Computed values

Crystal & Space group & System & Functional & Result & lab value \\
\hline
LaNi12B6 & Cmc2_1, no. 36 & - & B3LYP & unit-cell edge length a 9.637 angstrom; unit-cell parameter b 7.459 angstrom; unit-cell parameter c 11.143 angstrom & a = 9.598, b = 7.414, c = 11.075 Å (diffraction, on the paper's own axes) \\
hexagonal cadmium(II) selenide & - & - & DFT-r2SCAN & shear modulus (isotropic average) 15.0 GPa; Young's modulus (isotropic average) 40.9 GPa; isotropic Poisson's ratio 0.367; stiffness matrix element C11 72.4 GPa; stiffness matrix element C12 43.7 GPa; stiffness matrix element C13 37.0 GPa & shear modulus = 15.3 GPa, Young's modulus = 50 GPa, Poisson's ratio = 0.37, C11 = 74.9 GPa (wurtzite, single crystal, 298 K, adiabatic), C12 = 45.2 GPa (hexagonal, point group 6mm, single crystal), C13 = 38.9 GPa \\
Na6Si3OS8 & P2_1/c, no. 14 & - & r²SCAN0 & heat of formation -1.43 eV/atom & - \\
BaSn5 & P6/mmm, no. 191 & - & r²SCAN+D3 & heat of formation -0.32 eV/atom & - \\
marcasite-type ruthenium diantimonide & Pnnm, no. 58 & structure relaxed at the r²SCAN level & HISS & calculated E_gap 0.76 eV & band gap = 0.29 eV (orthorhombic marcasite-type, single crystal, electrical resistivity) \\
fluorite thorium oxide & - & - & rev-vdW-DF2 & volume 14.6 Å³ per atom & volume = 14.63 Å³/atom (diffraction) \\
CoP3 & Im-3 & - & r²SCAN0 & heat of formation -0.42 eV/atom & formation enthalpy = -204.7 kJ/mol, or -0.5304 eV/atom (298 K, relative to white phosphorus) \\
WCl4 & C2/m & - & HSEsol & volume 25.2 Å³ per atom & - \\
PbCuAsS3 & Pmn21 & - & r²SCAN, corrected for spin-orbit coupling & heat of formation -0.36 eV/atom & - \\
YGa & Cmcm, no. 63 & - & r²SCAN+D4 & volume 23.7 Å³ per atom & volume = 23.79 Å³/atom (diffraction) \\
Ti2InC MAX phase & - & - & rVV10 & shear modulus (isotropic average) 95.5 GPa; Young's modulus (isotropic average) 229 GPa; isotropic Poisson's ratio 0.199; stiffness matrix element C11 276 GPa; stiffness matrix element C12 65.2 GPa; stiffness matrix element C13 54.6 GPa & - \\
skutterudite rhodium triantimonide & - & - & r²SCAN+D4 & unit-cell edge length a 9.276 angstrom & a = 9.232 Å (skutterudite, 298 K) \\